{"formula": "W3S4Se2", "case": "two-dimensional structure, biaxial strain ε∥ = -1.2%", "xc": "LDA", "remark": "doubtful", "electron affinity [eV]": 3.64}
{"formula": "IrWO5", "sg": "Amm2", "case": "+1.6% biaxial strain in the (001) plane, other dimensions held", "xc": "MACE-MPA-0 (machine-learned potential)", "energy relative to the unstrained structure [meV per atom]": 9.953, "direction-averaged in-plane stress σip (positive for tension) [GPa]": 6.933}
{"formula": "Al2AsSb", "sg": "P3m1", "xc": "PBE", "c33 [GPa]": 121.3, "c44 [GPa]": 26.42}
{"formula": "CdTe (cadmium(II) telluride)", "case": "under biaxial strain of -1% in the (001) plane", "xc": "PBEsol", "ρ [g/cc]": 5.863, "mean NN distance [angstrom]": 2.806, "minimum first-shell coordination distance d_min of Cd [angstrom]": 2.806, "maximum distance from Cd to its first-shell neighbors [angstrom]": 2.806, "out-of-plane strain normal to (001) [%]": 1.351, "expt.": "unstrained CdTe (F-43m): density 5.9 g/cm³ (298 K)"}
{"formula": "PrN (praseodymium mononitride)", "sg": "Fm-3m, no. 225", "xc": "LDA+SOC", "N(EF) [states/eV per atom]": 4.867, "mean Fermi speed [10⁵ m/s]": 0.505, "maximum spin magnetic moment on a single atom [Bohr magnetons]": 1.698}
{"formula": "HfZrGe2O8", "sg": "C2/m, no. 12", "case": "ε = +1.5% along [010], all other strain components zero", "xc": "AM05", "harmonic mean of the directional hole effective masses [mₑ]": 1.750}
{"formula": "WMo3Se8", "sg": "P-6m2, no. 187", "case": "under biaxial strain of +1.5% in the (0001) plane", "xc": "rev-vdW-DF2", "average volume per atom [Å³/atom]": 21.0}
{"formula": "ZrN (zirconium mononitride)", "sg": "P6_3/mmc, no. 194", "xc": "r2SCAN", "DOS within ~0.2 eV of EF [states/eV per atom]": 0.263, "polycrystalline shear modulus in the Voigt-Reuss-Hill approximation [GPa]": 151.7, "aggregate Young's modulus Y (VRH) [GPa]": 380.9, "c11 [GPa]": 500.8, "c12 [GPa]": 147.3, "c13 [GPa]": 122.5, "expt.": "ZrN (Fm-3m): shear modulus 160 GPa; ZrN (fcc, Fm-3m): Young's modulus 510 GPa"}
{"formula": "LaTe2 (lanthanum ditelluride)", "sg": "P4/nmm, no. 129", "xc": "rVV10", "remark": "doubtful: it includes the strain energy of another functional's geometry", "formation energy [eV atom⁻¹]": -1.37}
{"formula": "Pd4PbSi", "sg": "Pmmn, no. 59", "xc": "AM05", "remark": "doubtful: it includes the strain energy of another functional's geometry", "formation energy [eV atom⁻¹]": -0.38}
{"formula": "La2O2Se (lanthanum oxyselenide)", "sg": "P-3m1, no. 164", "case": "under biaxial strain of -1% in the (0001) plane", "xc": "PBE", "out-of-plane strain normal to (0001) [%]": 0.814}
{"formula": "galena (lead sulphide)", "sg": "Fm-3m, no. 225", "case": "uniaxially strained by +2.4% along [001]", "xc": "PBEsol", "ρ [g/cc]": 7.577, "mean NN distance [angstrom]": 2.945, "minimum first-shell coordination distance d_min of Pb [angstrom]": 2.945, "maximum distance from Pb to its first-shell neighbors [angstrom]": 3.023, "average lateral strain [%]": -0.225, "expt.": "unstrained PbS (rock salt, Fm-3m): density 7.6 g/cm³ (300 K)"}
{"formula": "Pb2FeTaO6 (lead ferrotantalate)", "sg": "Fm-3m, no. 225", "case": "ε = +3% along [111], all other strain components zero", "xc": "SevenNet-l3i5 (machine-learned potential)", "remark": "not the ground state", "energy relative to the unstrained structure [meV per atom]": 9.624, "tension-positive uniaxial stress [GPa]": 7.308}
{"formula": "SnO2", "sg": "Fd-3m", "xc": "PET-OMAD-S (machine-learned potential)", "average volume per atom [Å³/atom]": 28.7, "expt.": "SnO2 (P42/mnm): volume 11.92 Å³/atom (diffraction)"}
{"formula": "In2ScAlN4", "sg": "Cm", "case": "on the lattice of In2GaAlN4", "xc": "PBE", "conduction-band effective mass [mₑ]": 0.20}
{"formula": "Fe2PtPd", "sg": "Pmm2, no. 25", "xc": "PW91", "magnetic moment [μ_B/atom]": 1.59}
{"formula": "BaSrTi2Se6", "sg": "P4/mmm, no. 123", "xc": "PBE", "formation energy [eV atom⁻¹]": -1.35}
{"formula": "wurtzite aluminium antimonide", "xc": "r2SCAN", "computed band-gap energy [eV]": 1.38, "expt.": "AlSb (zincblende, F-43m): band gap 1.62 eV"}
{"formula": "Lu2TaNbO8", "sg": "Immm, no. 71", "xc": "r2SCAN", "harmonic mean of the directional hole effective masses [mₑ]": 2.329}
{"formula": "LaSc2S4Cl", "sg": "P4/mmm, no. 123", "xc": "r2SCAN", "average volume per atom [Å³/atom]": 28.7}
{"formula": "TiSiN2O", "sg": "Cc, no. 9", "case": "uniaxially strained by +0.5% along [001]", "xc": "SevenNet-0 (machine-learned potential)", "frequency of the lowest Γ-point optical mode (negative values denote imaginary frequencies) [cm⁻¹]": 126.1}
{"formula": "SnSi2O6", "sg": "C222", "xc": "PBE0", "computed minimum direct band gap [eV]": 5.899}
{"formula": "Ga2PAs", "sg": "P3m1, no. 156", "case": "P3m1-type order, 17% pairs of dissimilar atoms", "xc": "PBEsol", "average volume per atom [Å³/atom]": 21.3}
{"formula": "RuCuAl2", "sg": "P4mm, no. 99", "xc": "MACE-MPA-0 (machine-learned potential)", "polycrystalline shear modulus in the Voigt-Reuss-Hill approximation [GPa]": 83.45, "aggregate Young's modulus Y (VRH) [GPa]": 211.7, "c11 [GPa]": 267.2, "c12 [GPa]": 100.8, "c13 [GPa]": 103.4, "c33 [GPa]": 224.2}
{"formula": "8H-carborundum", "xc": "PBEsol", "conduction-band effective mass [mₑ]": 0.38, "expt.": "SiC (α, P63mc): electron mass 0.6 m_e (averaged effective mass)"}
{"formula": "AgBPb", "sg": "P6_3/mmc, no. 194", "xc": "rev-vdW-DF2", "DOS within ~0.2 eV of EF [states/eV per atom]": 0.200}
{"formula": "monoclinic aluminium niobate", "case": "under biaxial strain of -3% in the (001) plane", "xc": "r2SCAN+rVV10", "energy relative to the unstrained structure [meV per atom]": 28.64, "direction-averaged in-plane stress σip (positive for tension) [GPa]": -13.45}
{"formula": "2H-tungsten(IV) selenide", "case": "(0001) biaxial strain, ε∥ = +2.4%, ε⊥ = 0", "xc": "PBE+D3(BJ)", "mean NN distance [angstrom]": 2.550, "minimum first-shell coordination distance d_min of Se [angstrom]": 2.550, "maximum distance from Se to its first-shell neighbors [angstrom]": 2.550}
{"formula": "Sc2O2S (scandium oxysulphide)", "sg": "P6_3/mmc, no. 194", "case": "ε = +1.5% along [1-100], all other strain components zero", "xc": "PBEsol", "static dielectric constant ε0": 17.5}
{"formula": "SiGe", "sg": "P3m1, no. 156", "case": "under biaxial strain of +1.5% in the (0001) plane", "xc": "Tersoff (force field)", "frequency of the lowest Γ-point optical mode (negative values denote imaginary frequencies) [cm⁻¹]": 98.11}
{"formula": "Li8HfO6", "sg": "R-3, no. 148", "xc": "LDA", "harmonic mean of the directional hole effective masses [mₑ]": 1.191}
{"formula": "BiSbSeTe2", "case": "two-dimensional structure", "xc": "PBEsol", "remark": "doubtful", "ionization potential [eV]": 5.32}